DFT results

| Crystal | Symmetry | System | Functional | Result | lab value |
|---|---|---|---|---|---|
| ScCdNi4 | F-43m | - | r²SCAN | lattice constant a 6.812 Å; density 8.241 g/cm³; mean distance to the nearest neighbour 2.541 Å; shortest distance from Ni to its first shell of neighbours 2.399 Å; longest distance from Ni to its first shell of neighbours 2.418 Å | - |
| Al3GaN2As2 | Cmm2 | - | r²SCAN | lattice constant a 7.049 Å; lattice constant b 7.173 Å; lattice constant c 5.015 Å; density 4.303 g/cm³; mean distance to the nearest neighbour 2.090 Å; mean distance from As to its 4 nearest neighbours 2.364 Å | - |
| Ni3InSn2 | Cmmm | - | r²SCAN | lattice constant a 5.285 Å; lattice constant b 9.139 Å; lattice constant c 4.224 Å; density 8.600 g/cm³; mean distance to the nearest neighbour 2.611 Å; mean distance from Ni to its 10 nearest neighbours 2.626 Å | - |
| CaGa2S4 | Cccm | - | r²SCAN | lattice constant a 6.011 Å; lattice constant b 10.15 Å; lattice constant c 10.18 Å; density 3.291 g/cm³; mean distance to the nearest neighbour 2.376 Å; mean distance from S to its 2 nearest neighbours 2.291 Å | - |
| SrSbH | P21/m | - | r²SCAN | lattice constant a 4.668 Å; lattice constant b 5.022 Å; lattice constant c 6.842 Å; density 4.403 g/cm³; mean distance to the nearest neighbour 2.084 Å; mean distance from Sb to its nearest neighbour 1.752 Å | - |
| Sc2InAlN4 | C2/m | -1.6% uniaxial strain along [100] | r²SCAN | lattice constant a 10.14 Å; lattice constant b 3.165 Å; lattice constant c 5.514 Å; density 5.485 g/cm³; mean distance to the nearest neighbour 2.162 Å; shortest distance from Sc to its first shell of neighbours 2.170 Å | - |
| ordered Ba0.2Ca0.8Te | C2/m | -3% equibiaxial strain in (001) | PBEsol | lattice constant a 14.62 Å; lattice constant b 4.404 Å; lattice constant c 11.38 Å; density 4.870 g/cm³; mean distance to the nearest neighbour 3.118 Å; shortest distance from Ba to its first shell of neighbours 3.314 Å | - |
| PdNiGe | P4/nmm | -1% uniaxial strain along [001] | r²SCAN | lattice constant a 3.623 Å; lattice constant c 6.152 Å; density 9.780 g/cm³; mean distance to the nearest neighbour 2.382 Å; shortest distance from Ni to its first shell of neighbours 2.352 Å; longest distance from Ni to its first shell of neighbours 2.562 Å | unstrained PdNiGe (PbFCl type, P4/nmm): a = 3.595, c = 6.272 Å (X-ray diffraction), density = 9.74 g/cm³ (X-ray density, X-ray diffraction) |
| SnZnSe2 | Pmmn | - | r2SCAN+rVV10 | lattice constant a 4.185 Å; lattice constant b 4.186 Å; lattice constant c 11.90 Å; density 5.447 g/cm³; mean distance to the nearest neighbour 2.613 Å | - |
| Ta5W | C2/m | - | r²SCAN | lattice constant a 10.39 Å; lattice constant b 3.262 Å; lattice constant c 6.584 Å; density 17.07 g/cm³; mean distance to the nearest neighbour 2.800 Å; β of the conventional cell 108.4 ° | - |
| La2FeZnO6 | R-3 | at 20 gigapascals | PBEsol | lattice constant a 5.334 Å; lattice constant c 12.69 Å; density 7.887 g/cm³; mean distance to the nearest neighbour 1.949 Å; shortest distance from La to its first shell of neighbours 2.382 Å; longest distance from La to its first shell of neighbours 2.649 Å | - |
| Ta2Nb4AsP5 | Cm | - | r²SCAN | lattice constant a 11.97 Å; lattice constant b 3.345 Å; lattice constant c 10.09 Å; density 8.254 g/cm³; mean distance to the nearest neighbour 2.541 Å; β of the conventional cell 106.3 ° | - |
| PtAu3 | C2/m | - | r²SCAN | lattice constant a 9.505 Å; lattice constant b 2.940 Å; lattice constant c 4.927 Å; density 19.31 g/cm³; mean distance to the nearest neighbour 2.845 Å; β of the conventional cell 100.8 ° | - |
| K2TeI4 | I4/mmm | - | r²SCAN | lattice constant a 8.347 Å; lattice constant c 9.063 Å; density 3.752 g/cm³; mean distance to the nearest neighbour 3.193 Å | - |
| CdZn3S3Te | P3m1 | at 1 gigapascals | HSE06 | lattice constant a 4.022 Å; lattice constant c 13.22 Å; density 4.774 g/cm³; mean distance to the nearest neighbour 2.404 Å; shortest distance from S to its first shell of neighbours 2.319 Å; longest distance from S to its first shell of neighbours 2.534 Å | - |
| CuHg2InTe4 | Cm | +1.2% biaxial strain in the (010) plane | r²SCAN | lattice constant a 17.01 Å; lattice constant b 4.467 Å; lattice constant c 7.905 Å; density 6.803 g/cm³; mean distance to the nearest neighbour 2.719 Å; shortest distance from Hg to its first shell of neighbours 2.784 Å | - |
| Cd2ZnO3 | Cc | - | r²SCAN | lattice constant a 5.963 Å; lattice constant b 10.46 Å; lattice constant c 5.913 Å; density 6.412 g/cm³; mean distance to the nearest neighbour 2.043 Å; β of the conventional cell 108.3 ° | - |
| CsF2 | I4/mmm | - | r²SCAN | lattice constant a 4.176 Å; lattice constant c 7.300 Å; density 4.458 g/cm³; mean distance to the nearest neighbour 2.234 Å | - |
| t-Se | - | +3% equibiaxial strain in (0001) | r2SCAN+D3(BJ) | lattice constant a 4.446 Å; lattice constant c 4.962 Å; density 4.632 g/cm³; mean distance to the nearest neighbour 2.375 Å; shortest distance from Se to its first shell of neighbours 2.375 Å; longest distance from Se to its first shell of neighbours 2.375 Å | unstrained Se (gray (metallic), hexagonal, P3121): density = 4.81 g/cm³ (293 K); unstrained Se (hexagonal, P3121): a = 4.364, c = 4.959 Å (299 K, X-ray diffraction) |
| Ag2GaBO4 | I-4 | -0.75% biaxial strain in the (001) plane | HSE06 | lattice constant a 4.858 Å; lattice constant c 7.635 Å; density 6.640 g/cm³; mean distance to the nearest neighbour 1.755 Å; shortest distance from Ag to its first shell of neighbours 2.351 Å; longest distance from Ag to its first shell of neighbours 2.426 Å | - |
| Cu4Si | I4/m | [001] axis strained uniaxially by +0.75% | r²SCAN | lattice constant a 5.601 Å; lattice constant c 3.695 Å; density 8.088 g/cm³; mean distance to the nearest neighbour 2.460 Å; shortest distance from Cu to its first shell of neighbours 2.460 Å; longest distance from Cu to its first shell of neighbours 2.575 Å | unstrained Cu4Si (phase not stated): density = 7.53 g/cm³ |
| ilmenite-type ZnTiO3 | R-3 | +2.4% biaxial strain in the (0001) plane | r²SCAN | lattice constant a 5.193 Å; lattice constant c 13.61 Å; density 5.055 g/cm³; mean distance to the nearest neighbour 1.921 Å; shortest distance from Zn to its first shell of neighbours 2.042 Å; longest distance from Zn to its first shell of neighbours 2.264 Å | unstrained ZnTiO3 (R-3): a = 5.078, c = 13.924 Å (single crystal, single-crystal X-ray diffraction); unstrained ZnTiO3 (R-3): density = 5.12 g/cm³ (298 K) |
| Ca2SnS3 | P-3m1 | - | r²SCAN | lattice constant a 4.061 Å; lattice constant c 10.05 Å; density 3.413 g/cm³; mean distance to the nearest neighbour 2.868 Å | - |
| infinite-layer LaNiO2 | - | -2.4% equibiaxial strain in (001) | PBEsol | lattice constant a 3.792 Å; lattice constant c 3.407 Å; density 7.782 g/cm³; mean distance to the nearest neighbour 2.059 Å; shortest distance from Ni to its first shell of neighbours 1.896 Å; longest distance from Ni to its first shell of neighbours 1.896 Å | unstrained LaNiO2 (infinite-layer tetragonal, P4/mmm): a = 3.958, c = 3.363 Å (300 K, powder XRD) |